First-principles data

Task: estimate the PET-MAD-S 1.6 (machine-learned potential) result for Rb2K2ZnCdPbSn (Cm) (1 + 1 superlattice).
Answer: formation energy -0.25 eV atom⁻¹

Task: estimate the LDA result for MoP (P63/mmc).
Answer: formation energy -0.73 eV atom⁻¹

Task: estimate the PBEsol result for BaSr₃In₄As₄ (I4mm).
Answer: formation energy -0.70 eV atom⁻¹

Q: What does r²SCAN give for V₄MoWMnFe (Pm) (2 + 2 superlattice) (remark: doubtful: the cells may be in different spin or electronic states, so their differences needn't come from the stated change)?
A: The formation energy is -0.09 eV atom⁻¹.

Q: What does r²SCAN give for CaAg₂Ge₂ (I4/mmm)?
A: The formation energy is -0.33 eV atom⁻¹.

Q: What does PBEsol give for Mo₂CoPt (I4/mmm)?
A: The formation energy is -0.16 eV atom⁻¹.

Q: What does LDA give for PtMn₄ (I4/m) (remark: not the ground state; doubtful: it includes the strain energy of another functional's geometry)?
A: The formation energy is -0.04 eV atom⁻¹.

Task: estimate the HSE06 result for MoNi₃Cu₂Pd₂ (Pm) (2 + 2 superlattice) (remark: doubtful: it includes the strain energy of another functional's geometry).
Answer: formation energy 0.17 eV atom⁻¹

Task: estimate the PET-OMat-S (machine-learned potential) result for Cs₂MoI₃Br₃ (P-3m1) (2 + 2 superlattice).
Answer: formation energy -1.11 eV atom⁻¹

Task: estimate the HSE06 result for CsPbAs (R3m).
Answer: formation energy -0.39 eV atom⁻¹

Task: estimate the r²SCAN result for Na₂NbCl₂Br₄ (C2/m).
Answer: formation energy -1.53 eV atom⁻¹

Task: estimate the PBEsol result for EuZnGe (P6₃/mmc).
Answer: formation energy -0.63 eV atom⁻¹

Q: What does TM give for Mg₄Ta₂Pd₃Pt₃ (Pmma) (2 + 2 superlattice) (remark: doubtful: it includes the strain energy of another functional's geometry)?
A: The formation energy is -0.60 eV atom⁻¹.

Task: estimate the PBEsol result for AgAuAl₂S₄ (P3m1) (3 + 3 superlattice).
Answer: formation energy -0.67 eV atom⁻¹

Task: estimate the LDA result for Co₄Ag₂AlSn (P4/mmm) (1 + 1 superlattice) (remark: doubtful).
Answer: formation energy 0.11 eV atom⁻¹

Q: What does MACE-MPA-0 (machine-learned potential) give for CuCNSe (P6₃mc)?
A: The formation energy is 0.17 eV atom⁻¹.

Q: What does PET-MAD-S 1.6 (machine-learned potential) give for CuAu-type CuInS₂?
A: The formation energy is -0.66 eV atom⁻¹.
When CuInS2 (I-42d) is measured, the formation enthalpy is -221.7 kJ/mol, or -0.5744 eV/atom.

Q: What does PBEsol give for ZrNbMo₂Si₂ (Pmn2₁)?
A: The formation energy is -0.66 eV atom⁻¹.

Q: What does PBEsol give for CuNiAlB₂ (Cmmm) (1 + 1 superlattice)?
A: The formation energy is 0.00 eV atom⁻¹.

Task: estimate the HSE06 result for A15 Nb₃Ge.
Answer: formation energy -0.38 eV atom⁻¹

Q: What does r²SCAN give for Nb₄MoCo₃ (P4/mmm) (remark: doubtful: it includes the strain energy of another functional's geometry)?
A: The formation energy is 0.06 eV atom⁻¹.

Q: What does PBEsol give for Na₄SiGeO₆ (Cm) (1 + 1 superlattice)?
A: The formation energy is -2.10 eV atom⁻¹.

Task: estimate the PET-OMat-S (machine-learned potential) result for Ni₄In₃Sn₃ (P2/m) (1 + 1 superlattice).
Answer: formation energy -0.13 eV atom⁻¹

Q: What does HSE06 give for MgZn3Hg2TeSSe4 (Cm) (1 + 1 superlattice)?
A: The formation energy is -0.70 eV atom⁻¹.